Calculated properties

O6 Ru1 Sr2 Zr1 (Pmm2); PBEsol (remark: doubtful: the run may have ended in a false, metastable or unconverged electronic or spin state); N(E) within ~0.2 eV of EF 0.518 states/eV per atom; maximum atom-resolved spin moment 0.001 μ_B
Mo6 Pb1 Sn1 (Pm-3); WC; N(E) within ~0.2 eV of EF 0.623 states/eV per atom
Ca1 Mo1 O6 Sr2 (Fm-3m), under 6 GPa; HSE06; calculated VBM–CBM gap 3.49 eV [lab value: Ca1 Mo1 O6 Sr2 (P21/c) at ambient pressure: band gap = 2.7 eV (powder, diffuse reflectance)]
ordered Sb2S1.5Se1.5 (Pm); HSE06; calculated minimum direct band gap 1.530 eV [lab value: Sb2S1.5Se1.5 (alloy, Pnma): band gap = 1.33 eV (nanostructure, optical absorption)]
Co1 F3 (R-3c), applied [11-20]–[0001] shear of +5.4%; PBE (remark: doubtful); net magnetization 0.54 Bohr magnetons per atom
double perovskite Ba2CoWO6; MACE-MPA-0 (machine-learned potential); cell volume per atom 14.1 Å3/atom [lab value: volume = 13.33 Å³/atom (diffraction)]
ordered Hf0.5Ti0.5Se2 (P-4m2); PBE (remark: without LO-TO splitting); top zone-centre optical mode 227 cm^-1
ordered Ga0.75In0.25Sb (Cm); PBE; density ρ 5.332 g/cm3; nearest-neighbor distance averaged over all atoms 2.712 Å; lattice constant a 16.58 Å; length of lattice vector b 4.453 Å; c-axis length 7.722 Å; β (conventional cell) 117.6 degrees
Br2 Cu1 F2 Sb1 (P4mm); LDA; N(E) within ~0.2 eV of EF 0.116 states/eV per atom
S1 Se1 (P1), P1 ordered phase, 67% dissimilar pairs; optB86b-vdW (remark: doubtful: it includes the strain energy of another functional's geometry); E_f -0.03 eV atom⁻¹
Ge1 O8 Zr3 (I-42m); rigid-ion Morse (force field); cell volume per atom 11.1 Å3/atom [lab value: volume = 10.91 Å³/atom (diffraction)]
C1 Ge2 Si1 (Pmm2), -1% axial strain in the [010] direction; RPBE; N(E) within ~0.2 eV of EF 0.232 states/eV per atom; mean Fermi speed 9.201 10⁵ m/s
HfSiO4 (P-4m2), at 20 GPa; PBE; lattice constant a 3.267 Å; c-axis length 5.205 Å; density ρ 8.087 g/cm3 [lab value: HfSiO4 (hafnon, I41/amd) at ambient pressure: density = 6.97 g/cm³ (calculated from X-ray cell, synthetic)]
In4Se3S (P3m1); PET-OMAD-S+D3(BJ) (machine-learned potential); c44 15.90 GPa; Poisson's ratio νH in the Hill approximation 0.283
AgCrSSe (R3m), on the lattice of NaCrSSe; PBE; maximum atom-resolved spin moment 3.000 μ_B
HfTiO4 (P-421m), -0.8% biaxial strain in the (110) plane; PBE; cell volume per atom 11.6 Å3/atom
Cd2 Te3 Zn1 (Imm2), +1.5% [001] uniaxial strain, lateral dimensions fixed; bond-order (force field); lowest ω_opt(Γ) (< 0 if imaginary) 60.75 cm^-1
Co4 Fe7 Pt3 (P4/mmm); r²SCAN; N(E) within ~0.4 eV of EF 0.505 states/eV per atom; spin polarization near EF -50.70 %; maximum atom-resolved spin moment 3.337 μ_B
ordered CaZr0.5Ti0.5O3 (R3m); PBE; hole eff. mass (directional harmonic avg.) 1.431 mₑ
Ba1 O3 Ti1 (Pm-3m), fixed PbTiO3 cell; PBE; lowest ω_opt(Γ) (< 0 if imaginary) -141.2 cm^-1
ordered CuS0.5Se0.5 (P3m1), +1.5% axial strain in the [0001] direction; MACE-MPA-0 (machine-learned potential); cell volume per atom 18.8 Å3/atom
Ge4 Si1 Sn1 (P3m1); PET-OMat-S (machine-learned potential); c44 32.77 GPa; Poisson's ratio νH in the Hill approximation 0.226; empirically estimated Vickers hardness 5.439 GPa; speed of sound (longitudinal, polycrystalline) 4.600 km s⁻¹; isotropic aggregate VS 2.739 km s⁻¹; Debye temperature (elastic) 307.9 K
ordered Sn0.5Ge0.5 (P63mc); GFN1-xTB (tight binding); cell volume per atom 28.3 Å3/atom
Li4 O4 Si1 (Cmcm); PBE (remark: doubtful: it includes the strain energy of another functional's geometry); E_f -2.31 eV atom⁻¹ [lab value: Li4 O4 Si1 (P21/m): formation enthalpy = -556.9 kcal/mol (298 K)]
spinel HgCr2S4, +1.5% [001] uniaxial strain, lateral dimensions fixed; PBE; N(E) within ~0.4 eV of EF 0.047 states/eV per atom; spin polarization near EF 42.29 %; maximum atom-resolved spin moment 3.041 μ_B [lab value: HgCr2S4 (Fd-3m): ordered moment = 2.7 μB (for Cr, give or take 0.1, at 1.5 K, by neutron diffraction, on a powder)]
Si-XII, biaxially strained by +2% in the (0001) plane, cell otherwise fixed; r²SCAN; E_strain 9.829 meV/atom; ⟨σ∥⟩ (tension positive) 4.236 GPa
AgPd2Sn (F-43m); PBEsol; calculated VBM–CBM gap 0.00 eV
Li2 O6 P1 Ta1 (R3); PBEsol; E_f -2.42 eV atom⁻¹
β′-AgZn (Pm-3m); PBE; N(E) within ~0.2 eV of EF 0.253 states/eV per atom; mean Fermi speed 13.94 10⁵ m/s; Voigt–Reuss–Hill shear modulus 21.00 GPa; isotropic Young's modulus in the Voigt–Reuss–Hill (VRH) scheme 58.50 GPa; c11 95.79 GPa; c12 88.76 GPa [lab value: C11 = 101.9 GPa (ultrasonic pulse-echo data of Matsuo 1980)]
Ga1 Sb2 Sc1 (P3m1); rSCAN (remark: doubtful: it includes the strain energy of another functional's geometry); E_f -0.41 eV atom⁻¹
Sc4YN5 (C2/m); PBE (remark: without LO-TO splitting); top zone-centre optical mode 601 cm^-1
1T-SnSe2 (P-3m1), +2.25% [11-20] uniaxial strain, lateral dimensions fixed; GW (G0W0@PBE); calculated VBM–CBM gap 0.59 eV [lab value: unstrained SnSe2 (P-3m1): band gap = 1.0 eV]